Simulation summary

## MgSeTe2Zn2 (Imm2)
r2SCAN+D3(BJ)-ATM+SOC results
atomic volume: 27.6 Å^3/atom

## CPbSi6 (P-42m)
PBEsol results
atomic volume: 18.7 Å^3/atom

## C3Ta4V2 (P3m1)
PBEsol results
atomic volume: 12.7 Å^3/atom

## GaY (Cmcm)
PET-OMAD-S (machine-learned potential) results
atomic volume: 23.1 Å^3/atom
experiment: volume = 23.79 Å³/atom (diffraction)

## Cs2PdSe2 (Immm)
r²SCAN results
atomic volume: 32.7 Å^3/atom

## Pt2Te3S (P-3m1)
HSE06+D3(BJ) results
atomic volume: 22.0 Å^3/atom

## Au3Bi2Ge (I4/mmm)
r²SCAN results
atomic volume: 23.6 Å^3/atom

## ordered In0.25Al0.75P0.75As0.25 (Pmm2)
r²SCAN results
atomic volume: 22.3 Å^3/atom